First-principles data

Calculations on orthorhombic Ag₃K₂Mn₃Te₆ in Imm2, No. 44 with r²SCAN+rVV10 (remark: the magnetic order is undecided) yield a max. atomic moment of 4.32 μ_B, a μ0M of 0.12 T, an abs((N_↑ − N_↓)/(N_↑ + N_↓)) at EF of 67 % and an energy by which FM order is favored over the best competing order of 0.0 meV per magnetic atom.

Calculations on rhombohedral Cl₂CoO₈ in R-3, No. 148 with r²SCAN+rVV10 (remark: the magnetic order is undecided) yield a total magnetic moment per atom of 0.27 Bohr magnetons per atom.

With r²SCAN, we obtain for tetragonal CoCuMn₂Se₄ in I-4, No. 82 a ρ_calc of 5.08 g cm⁻³, an energy above the lowest-energy combination of other phases of 51 meV per atom, a cohesive energy of the solid of 3.73 eV/atom and an electronic density of states at the Fermi level N(EF) of 0.47 per eV per atom.

Calculations on tetragonal Co₂LiS₂ in P-4m2, No. 115 with r²SCAN yield a theoretical energy gap of 0.00 eV.

Calculations on rhombohedral Cu₇S₆ in R-3m, No. 166 with r²SCAN yield a ρ_calc of 5.09 g cm⁻³, a cohesive energy of the solid of 3.68 eV/atom and an electronic density of states at the Fermi level N(EF) of 0.475 per eV per atom.

With G0W0@HSE06, we obtain for MnO₃Ti-II (start: HSE06) a bandgap from single-shot GW on top of HSE06 of 3.98 eV, a minimum direct quasiparticle gap within a single spin channel (G_0W_0, HSE06 starting point) of 4.00 eV, an exchange splitting of the conduction band minimum from G0W0 on top of HSE06 of 0.00 eV and a VBM exchange splitting ΔEex (G₀W₀/HSE06) of 0.00 eV.

Calculations on tetragonal NpRh₂Si₂ in I4/mmm, No. 139 with r²SCAN yield a formation energy from the elements of -1.04 eV/atom.

With a study of an altermagnet's splitting in HSE06 (with r²SCAN+U's k-mesh correction), we obtain for tetragonal CrNi₂O₅ in I4₁/amd, No. 141 a HSE06 mean altermagnetic band splitting of 0.066 eV.

With r²SCAN+rVV10, we obtain for tetragonal Ag₂CdI₄ in I-42m, No. 121 a ρ_calc of 5.41 g cm⁻³, an energy above the lowest-energy combination of other phases of 21 meV per atom and a cohesive energy of the solid of 2.36 eV/atom.

Calculations on Heusler Cu₂InZr with r²SCAN yield a modulus of rigidity of 56.2 GPa and an elastic modulus of 147 GPa.

With r²SCAN, we obtain for monoclinic As₃Fe₂La₂ in P2/c, No. 13 a ρ_calc of 6.29 g cm⁻³, an energy above the lowest-energy combination of other phases of 82 meV per atom, a cohesive energy of the solid of 4.68 eV/atom and an electronic density of states at the Fermi level N(EF) of 0.28 per eV per atom.

With r²SCAN, we obtain for rhombohedral Au₇Cu in R3m, No. 160 a V/N of 17.1 A^3/atom.

With HSE, we obtain for rhombohedral AgRb₃Te₂ in R-3c, No. 167 a theoretical smallest direct gap of 2.79 eV.

With r²SCAN, we obtain for Sc2Zr2O7 in Cm a total magnetic moment per atom of 0.00 Bohr magnetons per atom.

Calculations on cubic CaF₆Pd in Fm-3m, No. 225 with r²SCAN yield a formation energy from the elements of -2.50 eV/atom.

Calculations on monoclinic Ge₂Nd₂O₇ in C2/m, No. 12 with the learned potential PET-OMat yield an E(lowest other structure found) − E(crystal) from an ML potential at its own optimized geometries of 85 meV per atom.

Calculations on monoclinic Cl₇CrLiMo in Pc, No. 7 with r²SCAN yield a max. atomic moment of 2.68 μ_B, a μ0M of 0.13 T and an energy by which FM order is favored over the best competing order of -68 meV per magnetic atom.

With GGA-PBE, we obtain for LaCoAl4 in Pmma a total magnetic moment per atom of 0.00 Bohr magnetons per atom.

Calculations on hexagonal SbSe₃SnTl in P6₃, No. 173 with r²SCAN+rVV10 yield a bulk modulus B0 of 26 GPa.

Calculations on rhombohedral S₃SbTl₃ in R3m, No. 160 with r²SCAN with spin-orbit coupling yield an electronic band gap Eg at the r²SCAN+SOC level of 1.31 eV. As measured, it has a band gap of 1.48 eV (direct).

With r²SCAN, we obtain for CsNaBe2F6 in P21 a total magnetic moment per atom of 0.00 Bohr magnetons per atom.

Calculations on trigonal CaCu₂S₂ in P-3m1, No. 164 with r²SCANh yield a theoretical smallest direct gap of 2.34 eV, a ρ_calc of 4.47 g cm⁻³ and an energy above the lowest-energy combination of other phases of -2 meV per atom.

Calculations on cubic CdLu₄Rh in F-43m, No. 216 with r²SCAN yield a total magnetic moment per atom of 0.00 Bohr magnetons per atom.

Calculations on cubic CNSb₂Ti₆ in Fm-3m, No. 225 with GGA-PBE yield a total magnetic moment per atom of 0.36 Bohr magnetons per atom.

Calculations on monoclinic ordered La₂Br₀.₅Cl₂.₅ in Cm, No. 8 with HSEsol yield a formation energy from the elements of -2.09 eV/atom.

With r²SCAN+rVV10, we obtain for Tl2PdI4Br2 in P21/c a formation energy from the elements of -0.48 eV/atom.

Calculations on LaAcNi2O6 in R32 (double counting: fixed, kelvin: 600) with PBEsol+DMFT at 600 K with a fixed double counting, paramagnetic yield an Eg (DMFT, paramagnetic) of 0.0 eV, a mass renormalisation factor within DMFT of 2.5, a DMFT Sommerfeld coefficient Cel/T per formula unit of 17.0 mJ/(mol K²), a maximum single-axis long-lived local moment of the paramagnetic phase from DMFT of 0.5 μ_B and a max. local √⟨m_z²⟩ (DMFT) of 1.34 μ_B.

With r²SCAN+U+rVV10, we obtain for tetragonal Cl₆Rb₂V in I4/mmm, No. 139 (remark: the magnetic order is undecided) a total magnetic moment per atom of 0.11 Bohr magnetons per atom.

Calculations on orthorhombic PS₄Tl₃ in Cmcm, No. 63 (treated as non-magnetic) with r²SCAN+rVV10 yield a theoretical energy gap of 2.13 eV. When PS4Tl3 (Pnma) is measured, the band gap is 2.2 eV (from P K emission and absorption edges, error 0.3 eV, X-ray emission and absorption).

Calculations on monoclinic CdMg₂S₄Zn in Pm, No. 6 with HSEsol yield a theoretical energy gap of 3.19 eV.

Calculations on CsSrF3 in Im-3 with r²SCAN yield a formation energy from the elements of -3.67 eV/atom.

Calculations on chalcopyrite CuGaS₂ with HSE yield a V/N of 18.9 A^3/atom. Measurements on it find a volume of 18.75 Å³/atom (diffraction).